Task: estimate the DFT-PBEsol result for chalcopyrite zinc tin phosphide (I4̄2d).
Answer: lowest optical phonon at the zone centre (negative if imaginary) 79.62 cm⁻¹, mean lattice thermal conductivity at 300 K 38.97 W/(m K), lattice thermal conductivity across the c axis at 300 K 38.12 W/(m K), lattice thermal conductivity along the c axis at 300 K 40.67 W/(m K) and mean lattice thermal conductivity at 300 K with a single isotope of each element 44.94 W/(m K)
Experimentally, ZnSnP2 (I-42d) has a thermal conductivity of 4.2 W/(m K) (polycrystal, 300 K, flash thermal diffusivity).

Q: What does MACE-MPA-0 (machine-learned potential) give for RbBaBi (P63/mmc)?
A: The lowest optical phonon at the zone centre (negative if imaginary) is 46.49 cm⁻¹.

Q: What does DFT-PBEsol give for cubic BaIn₂Mg (Fm3̄m)?
A: The lowest optical phonon at the zone centre (negative if imaginary) is 71.01 cm⁻¹.

Q: What does PET-OMat-S+D3(BJ) (machine-learned potential) give for rhombohedral AlGaI₆Sn (R3) ([11̄00] axis strained uniaxially by +0.5%)?
A: The lowest optical phonon at the zone centre (negative if imaginary) is 23.29 cm⁻¹.

Task: estimate the PET-MAD-S 1.6 (machine-learned potential) result for BaSrPCl (R3m).
Answer: lowest optical phonon at the zone centre (negative if imaginary) 84.81 cm⁻¹, mean lattice thermal conductivity at 300 K 1.736 W/(m K), lattice thermal conductivity across the c axis at 300 K 2.146 W/(m K), lattice thermal conductivity along the c axis at 300 K 0.918 W/(m K) and mean lattice thermal conductivity at 300 K with a single isotope of each element 1.745 W/(m K)

Task: estimate the DFT (r2SCAN) result for Au2ZnSnTe4 (I-42m).
Answer: lowest optical phonon at the zone centre (negative if imaginary) 16.72 cm⁻¹

Q: What does BEEF-vdW give for β-krypton difluoride (P4₂/mnm)?
A: The lowest optical phonon at the zone centre (negative if imaginary) is 36.33 cm⁻¹.

Task: estimate the DFT-PBEsol result for LiAg3I4 (I-42m) (+2% biaxial strain in the (001) plane).
Answer: lowest optical phonon at the zone centre (negative if imaginary) 28.13 cm⁻¹, mean electronic relative permittivity 4.777, long-wavelength refractive index (mean over directions) 2.186 and birefringence (extraordinary less ordinary index) -0.035

Q: What does PET-OMat-S (machine-learned potential) give for orthorhombic I₅KNa₄ (Immm)?
A: The lowest optical phonon at the zone centre (negative if imaginary) is 27.98 cm⁻¹.

Q: What does SevenNet-l3i5 (machine-learned potential) give for monoclinic F₂Ge₄KMg₂NaO₁₀ (C2/m)?
A: The lowest optical phonon at the zone centre (negative if imaginary) is 56.54 cm⁻¹.

Q: What does DFT (r2SCAN) give for orthorhombic MoTa₈W₃ (Immm) (P = 4 GPa)?
A: The lowest optical phonon at the zone centre (negative if imaginary) is 104.3 cm⁻¹.

Q: What does DFT-PBEsol give for Cs3KLi2P2 (Pm)?
A: The lowest optical phonon at the zone centre (negative if imaginary) is 39.73 cm⁻¹.

Task: estimate the MACE-MPA-0 (machine-learned potential) result for wurtzite cadmium oxide ([11̄00] axis strained uniaxially by -1%).
Answer: lowest optical phonon at the zone centre (negative if imaginary) 53.40 cm⁻¹

Task: estimate the SevenNet-l3i5 (machine-learned potential) result for RuRh3Al4 (Pmmm).
Answer: lowest optical phonon at the zone centre (negative if imaginary) 85.00 cm⁻¹

Q: What does SevenNet-0 (machine-learned potential) give for SrYAgSe3 (Cmcm)?
A: The lowest optical phonon at the zone centre (negative if imaginary) is 27.83 cm⁻¹.

Task: estimate the rVV10 result for trigonal Bi₄S₇Sn (P3̄m1) ([112̄0] axis strained uniaxially by +2.4%).
Answer: lowest optical phonon at the zone centre (negative if imaginary) 16.29 cm⁻¹

Q: What does DFT-PBEsol give for trigonal AlInN₃Sc (P3m1) (P = 2 GPa)?
A: The lowest optical phonon at the zone centre (negative if imaginary) is 134.8 cm⁻¹, the mean lattice thermal conductivity at 300 K is 10.57 W/(m K), the lattice thermal conductivity across the c axis at 300 K is 11.31 W/(m K), the lattice thermal conductivity along the c axis at 300 K is 9.088 W/(m K) and the mean lattice thermal conductivity at 300 K with a single isotope of each element is 10.58 W/(m K).

Task: estimate the SevenNet-0 (machine-learned potential) result for BaCoNiAs2 (I-4m2).
Answer: lowest optical phonon at the zone centre (negative if imaginary) 53.57 cm⁻¹

Q: What does hybrid DFT (HSE06) give for D019 InTi₃?
A: The lowest optical phonon at the zone centre (negative if imaginary) is 85.95 cm⁻¹.

Task: estimate the GFN1-xTB (tight binding) result for orthorhombic C₂Ge₃Si₃ (Pmm2) (P = 6 GPa).
Answer: lowest optical phonon at the zone centre (negative if imaginary) 66.08 cm⁻¹

Task: estimate the DFT-PBEsol result for trigonal Ba₃HfO₉Ti₂ (P3̄m1).
Answer: lowest optical phonon at the zone centre (negative if imaginary) -55.95 cm⁻¹, mean electronic relative permittivity 5.922, long-wavelength refractive index (mean over directions) 2.433 and birefringence (extraordinary less ordinary index) -0.008

Task: estimate the hybrid DFT (HSE06) result for monoclinic AgAuSb₄ (P2/m).
Answer: lowest optical phonon at the zone centre (negative if imaginary) 51.70 cm⁻¹

Q: What does PET-OMat-S (machine-learned potential) give for orthorhombic MnNi (Cmmm)?
A: The lowest optical phonon at the zone centre (negative if imaginary) is 145.5 cm⁻¹.

Task: estimate the DFT-PBEsol result for MnOsAl (P4/nmm) (-1% uniaxial strain along [100]).
Answer: lowest optical phonon at the zone centre (negative if imaginary) 120.4 cm⁻¹